Computed values

FeC2N2S2 (C2/m)
functional: DFT (r2SCAN)
remark: not the ground state
total magnetic moment per atom: 0.57 μB per atom

hexagonal MgCu3B (P6_3/mmc, No. 194)
functional: hybrid DFT (HSE06)
calculated energy gap: 0.00 eV

tetragonal Ga2Al3N5 (I4/mmm, No. 139), +2.4% shear strain between [110] and [001]
functional: r²SCAN+rVV10
calculated minimum direct energy gap: 3.336 eV
experimental value: Ga2Al3N5 (alloy, P63mc): band gap 5.0 eV (film, 10 K, band-edge photoluminescence peak)

trigonal MgSb2C2 (P-3m1, No. 164)
functional: PET-OMat-S (machine-learned potential)
Hill shear modulus: 20.23 GPa
polycrystalline Young's modulus (Hill): 49.89 GPa
elastic stiffness constant C11: 202.5 GPa
elastic stiffness constant C12: 52.57 GPa
elastic stiffness constant C13: -0.74 GPa
elastic stiffness constant C33: 5.69 GPa

Cd4HgS2Se3 (R3m)
functional: DFT (r2SCAN)
lowest optical phonon frequency at Γ (imaginary shown as negative): 19.07 cm^-1

tetragonal ZrSe (P4/nmm, No. 129)
functional: HSE12
calculated energy gap: 0.00 eV

L12 Mn3Ge (Pm-3m, No. 221), +2.4% uniaxial strain along [001], other dimensions held
functional: PBEsol+DMFT
largest screened d-shell local moment in the paramagnetic phase: 3.000 μ_B
largest instantaneous d-shell moment m_inst: 3.309 μ_B

trigonal Ge3C (P-3m1, No. 164)
functional: DFT-PBEsol
cell volume per atom: 17.0 Å³/atom